Computed values

crystal  symmetry  system  functional  remark  result  experiment
Ga2AlN3  Imm2, no. 44  -  r2SCAN  -  longest distance from Al to its first shell of neighbours 1.895 Å  -
ordered GaSe0.75S0.25  P3m1, no. 156  -1.2% (0001) biaxial strain  GW (G0W0@PBE)  -  calculated band gap 1.9 eV  -
TiNbRu2  Fm-3m, no. 225  -  PBE  -  mean Fermi velocity 3.280 10⁵ m/s  -
ScAs  Fm-3m, no. 225  cell parameters taken from ScP  PBE  -  bulk modulus 123 GPa  -
akimotoite (MgSiO3)  -  -  LDA  doubtful: it includes the strain energy of another functional's geometry  energy relative to the P21/c structure 25.29 meV/atom  -
ThSe2  Pnma, no. 62  -  HSE06  -  calculated band gap 1.3 eV  -
ZrTa2C3  P21/m, no. 11  -  r2SCAN  -  lattice constant a 5.567 Å; lattice constant b 3.205 Å; lattice constant c 7.850 Å; density 11.60 g/cm³; mean distance to the nearest neighbour 2.244 Å; β of the conventional cell 90.12 °  -
rhombohedral LaAlO3  R-3c, no. 167  +2.25% uniaxial deformation along [11-20]  PBE0  -  calculated smallest direct gap 5.938 eV  unstrained LaAlO3 (R-3c): band gap 5.6 eV (single crystal, optical measurement)
orthorhombic GeS  Pnma, no. 62  -  LDA  -  bulk modulus 45 GPa  bulk modulus 40.7 GPa (alpha-SnS type)
CaMn2S3  P-3m1, no. 164  -  PET-OMat-S (machine-learned potential)  -  formation energy -1.0 eV/atom  -
Ni3Au  Imm2, no. 44  +0.5% (010) biaxial strain  EAM (force field)  -  energy relative to the unstrained cell 0.496 meV/atom; mean in-plane stress, positive in tension 1.250 GPa  -
TlBi  Pm-3m, no. 221  1.5 GPa  revPBE+D3(BJ)  -  volume 29 Å³/atom  -
Ba2AuGaH8  P4mm  -  rev-vdW-DF2  -  calculated band gap 0.0 eV  -
HgBe3S2Se2  Pmm2, no. 25  +1% (010) biaxial strain  HSE06@PBE  -  calculated band gap 2.4 eV  -
wurtzite AlN  -  cell parameters taken from GaN  GW (G0W0@PBE)  -  calculated band gap 4.9 eV  unstrained AlN (hexagonal, P63mc): band gap 5.9 eV (293 K)
Mn3Fe3Ge2  P-6m2, no. 187  -3% uniaxial deformation along [0001]  PBEsol  -  density of states within about 0.2 eV of the Fermi level 0.821 states/eV per atom; spin polarisation near the Fermi level 12.95 %; largest spin moment on one atom 1.705 μB; energy relative to the unstrained cell 11.36 meV/atom; uniaxial stress, positive in tension -10.70 GPa  -